With HSE06, we obtain for cubic Y$_3$AsS$_3$ in Pm$\bar{3}$m, cubic a computed minimum direct band gap of 1.05 eV and a computed fundamental gap including spin–orbit effects of 0.98 eV.
With HSE06, we obtain for trigonal In$_2$SeS$_2$ in P$\bar{3}$m1, trigonal a computed minimum direct band gap of 1.00 eV and a computed fundamental gap including spin–orbit effects of 0.85 eV.
With HSE06, we obtain for trigonal Ti$_3$Te$_2$O$_{12}$ in P312, trigonal a computed minimum direct band gap of 3.85 eV and a computed fundamental gap including spin–orbit effects of 3.68 eV.
Calculations on monoclinic Cd$_3$ZnP$_8$ in P2$_1$, monoclinic with HSE06 yield a computed minimum direct band gap of 2.23 eV.
With HSE06, we obtain for monoclinic TlS in C2/c, monoclinic a computed minimum direct band gap of 1.21 eV and a computed fundamental gap including spin–orbit effects of 1.18 eV. Experiment gives TlS (I4/mcm) a band gap of 0.96 eV (single crystal, thermal gap from intrinsic conductivity normal to the cleavage plane). Experiment gives TlS (TlS II, α-NaFeO2 type, R-3m) an optical gap of 1.0 eV (298 K, metastable high-pressure phase, measured at ambient pressure; approximate, ±0.1 eV, optical absorption).
With HSE06, we obtain for triclinic Ag$_4$Nb$_5$MoO$_{15}$F$_5$ in P1, triclinic a computed minimum direct band gap of 2.72 eV and a computed fundamental gap including spin–orbit effects of 2.63 eV.
With HSEsol, we obtain for rhombohedral BiIn$_2$AsO$_6$ in R3, rhombohedral a computed minimum direct band gap of 4.47 eV, a density ρ of 6.29 g/cc and a formation energy with respect to competing phases of 88 meV/atom.
With HSE06, we obtain for MgWO4·H2O in P-1 a computed minimum direct band gap of 6.71 eV and a computed fundamental gap including spin–orbit effects of 6.59 eV.
With HSE06, we obtain for rhombohedral PbSnTe$_2$ in R$\bar{3}$m, rhombohedral a computed minimum direct band gap of 0.66 eV and a computed fundamental gap including spin–orbit effects of 0.06 eV.
With HSE06, we obtain for tetragonal Cd$_4$Te$_3$Se in I$\bar{4}$2m, tetragonal a computed minimum direct band gap of 1.43 eV and a computed fundamental gap including spin–orbit effects of 1.17 eV.
Calculations on monoclinic MoTeO$_6$ in P2$_1$, monoclinic with HSE06 yield a computed minimum direct band gap of 3.81 eV and a computed fundamental gap including spin–orbit effects of 3.76 eV.
With HSE06, we obtain for tetragonal Ba$_3$HgTe$_3$ in P4/nmm, tetragonal a computed minimum direct band gap of 1.85 eV.
Calculations on KNa2AuO2 in Pnnm with HSE06 yield a computed minimum direct band gap of 3.61 eV and a computed fundamental gap including spin–orbit effects of 3.47 eV.
Calculations on monoclinic Cu$_2$SiTe$_3$ in Cc, monoclinic with HSE06 yield a computed minimum direct band gap of 1.06 eV, a computed fundamental gap including spin–orbit effects of 0.82 eV, a density ρ of 5.66 g/cc and a formation energy with respect to competing phases of -5 meV/atom. In the lab, Cu2SiTe3 (phase not stated) shows a density of 5.69 g/cm³ (X-ray density from lattice parameters).
Calculations on Y2Zr2O7 in Fd-3m with GGA-PBEsol yield a computed minimum direct band gap of 2.77 eV.
Calculations on orthorhombic-I ZrO2 in Pbca with HSE06 yield a computed minimum direct band gap of 5.52 eV. As measured, ZrO2 (monoclinic, P21/c) has a smallest direct gap of 5.3 eV (electron energy loss spectroscopy).